First-principles data

- InBr (Cmcm, No. 63), at 1.5 GPa: r2SCAN lattice parameter a 4.482 Å, b lattice parameter 12.08 Å, lattice parameter c 4.479 Å, mass density 5.332 g/cc, average nearest-neighbour interatomic distance 2.973 Å, shortest center-to-vertex distance in the Br coordination polyhedron 2.973 Å [lab value: InBr (Cmcm): a = 4.46, b = 12.39, c = 4.73 Å (diffraction, on the paper's own axes); InBr (Cmcm) at ambient pressure: density 4.98 g/cm³]